DFT results

Formula & Space group & System & Method & Remark & Result & lab value \\
\hline
NbTe2Br2 & P-1 & +4.5% biaxial strain in the (001) plane, other dimensions held & M06-HF & - & computed smallest direct gap 6.124 eV & - \\
Sn3NiN & Cmcm & - & HSE06 & - & formation energy 0.36 eV/atom & - \\
Zn4SO3 & P-43m & - & PET-OMAD-S (machine-learned potential) & - & mean lattice thermal conductivity at 300 K 19.56 W/(m K); mean lattice thermal conductivity at 300 K with a single isotope of each element 20.41 W/(m K) & - \\
marcasite-type ruthenium dinitride & - & +3% uniaxial strain along [001] & r²SCAN & - & volume 9.1 Å³/atom & - \\
CaZnGe2 & R-3m & - & PET-OMAD-S (machine-learned potential) & - & volume 20.8 Å³/atom & - \\
InBiTe2 & R-3m & - & TPSS & - & volume 33.9 Å³/atom & - \\
Cu2AuAg6Sn3 & C2/m & - & PBEsol & - & volume 17.3 Å³/atom & - \\
KLiCdS2 & P3m1 & - & PBEsol & - & static dielectric constant 8.7 & - \\
B1 lead telluride & - & - & PBEsol & doubtful & mean electronic relative permittivity 30.35; long-wavelength refractive index (mean over directions) 5.509 & electronic permittivity = 34.2 (5.6e+16 carriers per cm³, 300 K, p-type), refractive index = 5.5 (at 10600 nm, 298 K) \\
LaLuY2O6 & Pm & - & LDA & - & electron effective mass 1.10 m_e & - \\
ordered In0.8Al0.2P & I-4 & - & r²SCAN & - & formation energy -0.45 eV/atom & - \\
ordered BeS0.5Se0.5 & P-4m2 & at 3 GPa & SOGGA & without LO-TO splitting & highest zone-center phonon 656 cm-1 & - \\
K2AgOBr & P4/mmm & - & MACE-MPA-0 (machine-learned potential) & - & volume 26.6 Å³/atom & - \\
In5Ga2N7 & I-4m2 & - & PET-OMAD-S (machine-learned potential) & - & shear modulus (Hill average) 58.53 GPa; Young's modulus (Hill average) 154.4 GPa; elastic constant C11 236.8 GPa; elastic constant C12 65.94 GPa; elastic constant C13 121.0 GPa; elastic constant C33 188.4 GPa & - \\
B2PSb & R3m & +4.5% biaxial strain in the (0001) plane & PBEsol & doubtful: two programs disagree under PBEsol & lattice thermal conductivity across the c axis at 300 K 72.79 W/(m K) & - \\
Cd2HgZnS4 & P3m1 & - & HSE06 & - & computed smallest direct gap 1.620 eV & - \\
Ti2WAl & P4/mmm & - & MS-PBEl & - & volume 16.2 Å³/atom & - \\
Cs2CdGeS4 & I-4 & - & HSE06 & - & elastic Debye temperature 175.1 K & - \\
ZnCdGe2P3As & P1 & - & PBEsol & - & volume 21.5 Å³/atom & - \\
Rb3La3S3Te2Se & Cm & - & HISS & - & computed smallest direct gap 3.213 eV; hole mass (harmonic mean over directions) 0.687 m_e; shear modulus (Hill average) 20.07 GPa; Young's modulus (Hill average) 50.29 GPa; Poisson's ratio (Hill average) 0.253; longitudinal speed of sound in a polycrystal 3.701 km/s & - \\
ZrVPb & I4/mmm & - & r²SCAN & without LO-TO splitting & highest zone-center phonon 263 cm-1 & - \\
CaPdAgSi2 & I-4m2 & - & PBEsol & - & volume 17.7 Å³/atom & - \\
L10 CoPt & P4/mmm & - & r²SCAN & - & volume 13.3 Å³/atom & volume = 13.34 Å³/atom (diffraction) \\
Au2HgGeS2Te2 & C2 & - & HSE06 & - & computed smallest direct gap 1.940 eV; hole mass (harmonic mean over directions) 0.507 m_e & - \\